First-principles data

rVV10 predicts that MgSn2Cl6 (space group #12) has a bulk elastic modulus of 22 GPa. WC gives LaCd2SiN (space group #63) a density of states N(E) averaged over approximately EF ± 0.2 eV of 0.229 states/eV per atom. DFT (r2SCAN) predicts that La2Co (space group R-3m) has a volume of 29.6 Å^3/atom. SCAN+rVV10 predicts that Co2Pd7 (space group #162) has a density of states N(E) averaged over approximately EF ± 0.2 eV of 0.741 states/eV per atom, a spin polarization near the Fermi level of -53.52 % and a max. atomic spin moment ms of 2.193 μ_B. DFT (r2SCAN) predicts that Mn2GeAl (space group #123) has a density of states N(E) averaged over approximately EF ± 0.2 eV of 0.745 states/eV per atom, an average electron speed at the Fermi level of 3.197 10⁵ m/s, a spin polarization near the Fermi level of 13.09 % and a max. atomic spin moment ms of 2.411 μ_B. DFT (PBEsol) gives Zr2Zn3Al3 (space group #47) a calculated E_gap of 0.00 eV. PBEsol+SOC gives BaAu2 (space group #191) a density of states N(E) averaged over approximately EF ± 0.2 eV of 0.329 states/eV per atom. TASK gives HfCuF6 (space group #148) a density of states N(E) averaged over approximately EF ± 0.2 eV of 0.608 states/eV per atom, a spin polarization near the Fermi level of -100 % and a max. atomic spin moment ms of 0.816 μ_B. PET-MAD-S 1.6+D3(BJ) (machine-learned potential) gives C26H26Cl2N2S3 (space group #2) a volume of 10.7 Å^3/atom. PET-MAD-S 1.6 (machine-learned potential) predicts that Sr2LiAuP2 (space group Pmm2) (remark: without LO-TO splitting) has a highest optical phonon frequency at Γ of 439 cm-1. MACE-MPA-0 (machine-learned potential) predicts that Ni3CoSn3 (space group #8) (remark: without LO-TO splitting) has a highest optical phonon frequency at Γ of 255 cm-1. rigid-ion Morse (force field) predicts that ZnCoO2 (space group Pmmm) (remark: doubtful) has a Debye temperature derived from elastic moduli of 603.2 K. DFT (r2SCAN) predicts that FeCoPt (space group #62) has a volume of 12.9 Å^3/atom. DFT (PBEsol) gives thallium cobalt trichloride (space group #194) (all spins aligned parallel) a total magnetic moment per atom of 0.60 μ_B/atom. HSE06+D3(BJ) predicts that C12H6N2O2S2 (space group P21/c) (remark: doubtful) has an electron effective mass of 2.65 m₀. DFT (PBEsol) gives SrCaNb2O6 (space group P4/mmm) a formation enthalpy of -2.92 eV/atom. MACE-MPA-0 (machine-learned potential) gives Nb2VN3 (space group #8) a volume of 10.2 Å^3/atom. PBEsol+DMFT gives MgTi2O4 (space group #227) (uniaxial [111] strain of -1.2%) a largest local d moment surviving at long times in the paramagnet of 0.420 μ_B, a maximum instantaneous local moment of a d shell of 1.356 μ_B and a m*/m_band of 1.733. DFT (PBEsol) gives Au2Ag3 (space group #10) a total-energy difference E − E_R-3m of -5.76 meV/atom. DFT (PBEsol) predicts that Zr3Te (space group I-4) has a density of states N(E) averaged over approximately EF ± 0.4 eV of 0.830 states/eV per atom, a GH of 42.69 GPa, a polycrystalline Young's modulus (Hill) of 114.0 GPa, a single-crystal elastic constant C11 of 167.1 GPa, a single-crystal elastic constant C12 of 105.2 GPa and a single-crystal elastic constant C13 of 74.82 GPa. DFT (r2SCAN) predicts that Ga2Al4Sb3As3 (space group #156) has a lowest zone-centre optic mode frequency (negative when imaginary) of 29.14 cm-1. DFT (PBEsol) gives RhIn2 (space group #225) (remark: without LO-TO splitting) a highest optical phonon frequency at Γ of 168 cm-1. DFT (PBEsol) gives Cs2RbFeF6 (space group I4/m) a max. atomic spin moment ms of 3.911 μ_B. revTPSS predicts that SrZrSb2 (space group #166) has a calculated E_gap of 0.00 eV. hybrid DFT (HSE06) predicts that ZrWCSi (space group #160) has a density of states N(E) averaged over approximately EF ± 0.2 eV of 0.148 states/eV per atom. hybrid DFT (HSE06) predicts that K2CoTe2 (space group #72) (without spin polarization) has a calculated E_gap of 0.00 eV. hybrid DFT (HSE06) gives AuSb3O6 (space group #10) (at the lattice parameters of AuBi3O6) a calculated E_gap of 1.34 eV. When MoTe2 (P63/mmc) is measured, the volume is 24.96 Å³/atom (diffraction). rev-vdW-DF2 gives molybdenum(IV) telluride (space group #187) a volume of 26.3 Å^3/atom. mBJ predicts that C10H12O8 (space group P-1) (at 6 GPa) has a calculated E_gap of 4.04 eV. vdW-DF-C09 gives BaAuAg (space group #12) (-2.25% strain along the [100] axis, no transverse cell relaxation) a calculated E_gap of 0.00 eV. hybrid DFT (HSE06) gives In2Al4As3P3 (space group P3m1) a formation enthalpy of -0.54 eV/atom. DFT (PBEsol) predicts that CsKGe2H6 (space group #6) has a lowest zone-centre optic mode frequency (negative when imaginary) of 44.84 cm-1, an average high-frequency dielectric constant of 3.854 and a static refractive index n(0) averaged over directions of 1.963.